Q: What does DFT-r2SCAN give for trigonal Al5InP3Sb3 in P3m1, #156?
A: The E_form is -0.4 eV/atom.

Q: What does DFT-PBEsol give for cubic In4PdNi3 in Im-3m, #229?
A: The E_form is -0.2 eV/atom.

Q: What does DFT-PBEsol give for trigonal Ga5InP3Sb3 in P3m1, #156 (-1% isotropic strain within the (11-20) plane)?
A: The min. optical phonon freq. at Γ (imag. as negative) is 23.36 cm⁻¹.

Task: estimate the DFT (LDA) result for Sc2InAlN4 in Cmmm (remark: doubtful).
Answer: low-frequency dielectric constant 46

Task: estimate the DFT-r2SCAN result for tetragonal ordered LiIn0.5Ga0.5Se2 in I-4, #82 (+2% strain applied along the [001] axis).
Answer: min. optical phonon freq. at Γ (imag. as negative) 69.27 cm⁻¹, mean high-frequency relative permittivity 5.361, orientationally averaged refractive index in the long-wavelength limit 2.315 and signed birefringence (nε − nω) 0.097

Q: What does MACE-MPA-0 (machine-learned potential) give for NiAs-type IrSn in P63/mmc (+0.5% biaxial strain in the (11-20) plane)?
A: The cell volume per atom is 20 Å3/atom.
As measured, unstrained IrSn (P63/mmc) has a volume of 19.05 Å³/atom (diffraction).

Q: What does rVV10 give for monoclinic Se2F in C2/m, #12?
A: The E_form is -0.6 eV/atom.

Task: estimate the DFT-HSE06 result for orthorhombic ordered In0.75Al0.25As0.75Sb0.25 in Pmm2, #25 (at 0.5 gigapascals).
Answer: cell volume per atom 28 Å3/atom